DFT results

Formula & Space group & Functional & Cell volume per atom [Å3/atom] & measured \\
\hline
SrPd8Ga4 & I4/mmm & r2SCAN & 16.1 & - \\
Au₂SrGe₂ & I4/mmm & r2SCAN & 21.4 & volume 21.05 Å³/atom (diffraction) \\
Ga₂Ag & I4/mcm & r2SCAN & 18.0 & - \\
MgTa₂P₆O₂₁ & P2₁/c & r2SCAN & 13.4 & - \\
SnInPdBa & R3m & r2SCAN & 29.5 & - \\
Pd₆BaSi₄ & P6̄m2 & r2SCAN & 16.2 & - \\
Al₂Zn₇Ag₂ & C2/m & r2SCAN & 15.7 & - \\
IrNi₃Co₆ & P2₁/m & r2SCAN & 11.1 & - \\
BiAsO4 & I41/amd & r2SCAN & 14.2 & BiAsO4 (P21/c): volume 13.35 Å³/atom (diffraction) \\
HfTaMo4 & Cmmm & r2SCAN & 16.7 & - \\
Mn₉S₈ & Fm3̄m & r2SCAN & 19.4 & - \\
PdZnPr₂O₆ & P2₁/c & r2SCAN & 12.3 & - \\
VW₃P₆O₂₄ & P1 & r2SCAN+U & 13.7 & - \\
Sr2AgAu4Sb3 & P-4m2 & r2SCAN+rVV10 & 24.4 & - \\
RbH₃Se & Pmc2₁ & r2SCAN+rVV10 & 21.7 & - \\
GaIn₃Ca₃ & C2/m & r2SCAN & 28.0 & - \\
Co₂CeBa₂O₆ & C2/m & r2SCAN+U & 16.4 & - \\
EuRhTeO6 & P-31c & r2SCAN & 13.2 & - \\
ordered ZrBr₁.₅Cl₁.₅ & P6̄2m & r2SCAN+rVV10 & 28.9 & - \\
Zr₆CuN₄ & Cmcm & r2SCAN & 14.1 & - \\
MnZnBi₂O₆ & P4mm & r2SCAN+U & 12.8 & - \\
Ni₂YbF₈ & C2 & r2SCAN+U & 11.7 & - \\
Ga₂Zn₂Au₄Sc₃ & P3̄m1 & r2SCAN & 18.7 & - \\
V2MnCo3Ga2 & Pn-3m & r2SCAN & 11.9 & - \\